Calculated properties

Be2Sn2P3As (#5) | r2SCAN meta-GGA | cell volume per atom: 20 Å^3/atom
Pb2GeSeTe2 (#44) | GGA-PBEsol (remark: doubtful) | direction-averaged hole mass mh (harmonic mean): 0.112 m_0
α-magnesium sulfate | r2SCAN meta-GGA | calculated density: 3.055 g/cm3 | average nearest-neighbor distance: 1.558 Å | a-axis length: 5.171 Å | b: 7.875 Å | c-axis lattice parameter: 6.426 Å | mean bond length at the S site for 4-fold coordination: 1.473 Å; vs experimental value: density = 2.93 g/cm³, a = 5.175, b = 7.876, c = 6.495 Å (300 K, diffraction, on the paper's own axes)
K2HSI (P21/m) | GGA-PBEsol | εs: 7
YbCo2 (#141) | r2SCAN meta-GGA | density of states N(E) averaged over approximately EF ± 0.4 eV: 2.239 states/eV per atom | DOS spin polarization near EF: -74.21 % | largest local magnetic moment (spin contribution): 1.716 μ_B
SnHfV2S8 (#10) | rVV10 | density of states N(E) averaged over approximately EF ± 0.4 eV: 0.534 states/eV per atom | DOS spin polarization near EF: 66.73 % | arithmetic mean of the Voigt and Reuss shear moduli: 24.54 GPa | Young's modulus (Voigt–Reuss–Hill average): 61.68 GPa | largest local magnetic moment (spin contribution): 1.095 μ_B | Poisson's ratio from the Hill-averaged bulk and shear moduli: 0.257
CaTlO6Br (#149) | GAM | arithmetic mean of the Voigt and Reuss shear moduli: 32.86 GPa | Young's modulus (Voigt–Reuss–Hill average): 86.64 GPa | C11: 169.0 GPa | C12: 96.79 GPa | C13: 36.11 GPa
LiK2AlCl6 (Fm-3m) | HSE06 hybrid DFT | cell volume per atom: 24 Å^3/atom
ordered In0.2Al0.8Sb (#119), -1.6% biaxial strain in the (001) plane | DFT-LDA | E(ε) − E(0): 4.022 meV/atom | average in-plane normal stress (+ tensile, − compressive): -1.403 GPa
Si5GeP8 (R-3m) | WC | ΔEf: 0.0 eV/atom
AgSn2 (R-3m) | DFT-LDA | density of states N(E) averaged over approximately EF ± 0.2 eV: 0.440 states/eV per atom | Fermi velocity averaged over the Fermi surface: 10.05 10⁵ m/s
Na2InSbIBr5 (P1) | GGA-PBEsol | cell volume per atom: 34 Å^3/atom
YIn2AlN4 (Pm) | r2SCAN meta-GGA | cell volume per atom: 15 Å^3/atom
Cd3Zn3S2Te4 (#8), +0.5% biaxial strain in the (001) plane | PET-OMAD-S (machine-learned potential) | E(ε) − E(0): 0.414 meV/atom | average in-plane normal stress (+ tensile, − compressive): 0.455 GPa
RhPtNi2Ge2 (#99) | DFT-LDA (remark: doubtful: it includes the strain energy of another functional's geometry) | ΔEf: -0.4 eV/atom
AlGaPN (I-4m2) | LDA (VWN) | density of states N(E) averaged over approximately EF ± 0.4 eV: 0.322 states/eV per atom